DFT results

LAK predicts that Ta7In (Cmmm) has a density of electronic states g(E) within roughly 0.2 eV on either side of the Fermi level of 0.745 states/eV per atom.
DFT (PBEsol) gives L12 Fe₃Pt a formation enthalpy of -0.04 eV/atom.
Measurements on Ni3Ti (DO24, P63/mmc) find a formation enthalpy of -140 kJ/mol. PET-OMat-S (machine-learned potential) gives Ni₃Ti (P2₁/m) a formation enthalpy of -0.43 eV/atom.
DFT-LDA predicts that O (P4₂/mnm) (pressure: 1.5 GPa) has a total magnetic moment per atom of 1.00 μB/atom.
PET-MAD-S 1.6 (machine-learned potential) predicts that CsPo (F4̄3m) has a formation enthalpy of -0.26 eV/atom.
As measured, PbTe (Fm-3m) has a longitudinal speed of sound of 2900 m/s (NaCl type), a transverse speed of sound of 1559 m/s and a Debye temperature of 125 K (cubic, single crystal). MACE-MPA-0 (machine-learned potential) gives rock salt PbTe a longitudinal sound velocity vl (polycrystalline) of 2.891 km s⁻¹, a speed of sound (shear waves, polycrystal) of 1.610 km s⁻¹ and a θD from the mean sound velocity of 162.6 K.
rSCAN gives CoN (F4̄3m) (+2% equibiaxial strain in (110)) a density of electronic states g(E) within roughly 0.2 eV on either side of the Fermi level of 0.724 states/eV per atom and an average band velocity magnitude at EF of 4.867 10⁵ m/s.
optB88-vdW gives NbS₇SeW₃ (P3m1) (pressure: 4 GPa) a density of electronic states g(E) within roughly 0.4 eV on either side of the Fermi level of 0.219 states/eV per atom.
EAM (force field) gives Fe2Pd2Ni3 (C2/m) (remark: without LO-TO splitting) a maximum zone-center phonon frequency (no LO-TO splitting) of 249 cm^-1.
PET-MAD-S 1.6+D3(BJ) (machine-learned potential) predicts that BrF₃Ge (Cmc2₁) (pressure: 3 GPa) has an average volume per atom of 16.8 A^3/atom.
HSE06 hybrid DFT predicts that Zr4CoPdP2 (Pm) has a density of electronic states g(E) within roughly 0.2 eV on either side of the Fermi level of 0.450 states/eV per atom.
r²SCAN+D3(BJ) predicts that Pt₄S₁₀Sn (C2/m) (pressure: 6 GPa) has a longest S bond length in the first coordination shell of 2.526 Å and a ΔV/V of -12.70 %.
SevenNet-0 (machine-learned potential) predicts that CoFe₆Pt₂Ru (P4mm) has an average volume per atom of 12.8 A^3/atom.
In experiments on unstrained Au2GaMg (P63/mmc), the volume is 17.91 Å³/atom (297 K, diffraction). r2SCAN meta-GGA gives Au₂GaMg (Fm3̄m) (+0.8% equibiaxial strain in (001)) an average volume per atom of 16.9 A^3/atom.
HSE06 hybrid DFT gives Cl₆CsI (R3̄) (-1.5% equibiaxial strain in (0001)) a photon energy at which the absorption coefficient reaches 10 μm⁻¹ of 3.344 eV, a spectral reflectance at 589 nm of 13.66 %, a refractive index at a wavelength of 589 nm of 2.173, an optical constant k at λ = 589 nm of 0.000, a refractive index at a wavelength of 193 nm of 0.361 and an optical constant k at λ = 193 nm of 1.753.
r2SCAN meta-GGA gives AlAs₅B₂Ga₂ (Cm) (+1% (010) biaxial strain, out-of-plane dimension fixed) (remark: doubtful: the k-points may have missed a band edge, or a crossing of bands) an electron effective mass m* of 0.35 m₀.
GFN1-xTB (tight binding) gives ordered Hf₀.₂₅Ti₀.₇₅O₂ (Immm) (+0.8% strain applied along the [100] axis) an average volume per atom of 9.7 A^3/atom.
r2SCAN meta-GGA gives In3AlN3As (P3m1) (on the lattice of In3AlN3P) a calculated band-gap energy of 0.00 eV.
r²SCAN+D3(BJ) predicts that HfS₈SnTi₂ (P3m1) has an electron effective mass m* of 1.05 m₀.
MGGAC gives CoF₆GaRb (P3̄1m) a density of electronic states g(E) within roughly 0.4 eV on either side of the Fermi level of 0.323 states/eV per atom, a spin polarisation in the vicinity of the Fermi level of -85.55 % and a largest on-site spin moment of 2.920 μ_B.
HSE06 hybrid DFT predicts that Mg2SnCdSe4 (C2/m) (+1.5% biaxial strain in the (010) plane) has an average volume per atom of 23.2 A^3/atom.
HSE06 hybrid DFT predicts that O₃P₂ (Cmc2₁) (remark: doubtful: it relaxed to a cell whose proportions differ from the given one's by over 8%) has a calculated band-gap energy of 5.57 eV.
r2SCAN meta-GGA predicts that Al₃Nb₂Ni (P6₃/mmc) (-2.4% equibiaxial strain in (101̄0)) has a lattice parameter c of 7.601 Å, a ρ_calc of 6.328 g/cm³, a mean NN distance of 2.517 Å, a shortest Ni–neighbor distance in the first coordination shell of 2.402 Å, a longest Ni bond length in the first coordination shell of 2.426 Å and a strain perpendicular to the (101̄0) plane of 1.315 %.
HSE06 hybrid DFT gives AlCrF₆ (P4/mmm) (120° spiral spin structure) a total magnetic moment per atom of 0.00 μB/atom.
When AsLa (Fm-3m) is measured, the volume is 28.72 Å³/atom (diffraction). MS0 gives CsCl-type AsLa an average volume per atom of 25.9 A^3/atom.
HSE06+D3(BJ) predicts that CuFO₂ (C222₁) (-2% equibiaxial strain in (001)) (remark: doubtful) has a calculated direct gap Eg,dir of 0.884 eV.
SCAN0 predicts that AlAsO₄ (C222₁) has a calculated direct gap Eg,dir of 7.477 eV.
When LaO2Rb (R-3m) is measured, the volume is 19.82 Å³/atom (diffraction). DFT (PBEsol) gives LaO₂Rb (R3̄m) an average volume per atom of 19.3 A^3/atom.
Measurements on HNaS (rhombohedral, R-3m) find a density of 1.79 g/cm³. r²SCAN+D3(BJ) gives HNaS (Cmme) a ρ_calc of 1.704 g/cm³, a mean NN distance of 1.826 Å, a cell parameter a of 7.451 Å, a lattice constant b of 7.456 Å, a lattice parameter c of 3.934 Å and an average of the 2 shortest interatomic distances from the Na site of 2.802 Å.
r²SCAN+rVV10 predicts that C₂H₈FNOGe (P1̄) (pressure: 4.5 GPa) has a calculated direct gap Eg,dir of 4.866 eV.
r2SCAN meta-GGA predicts that Ga6AlN2Sb5 (Cm) has a ρ_calc of 5.619 g/cm³, a mean NN distance of 2.329 Å, a cell parameter a of 13.09 Å, a lattice constant b of 4.075 Å, a lattice parameter c of 12.04 Å and a conventional unit-cell parameter β of 94.82 °.
r2SCAN meta-GGA gives AsP₃S₄Sc₈ (R3̄m) a density of electronic states g(E) within roughly 0.4 eV on either side of the Fermi level of 0.367 states/eV per atom.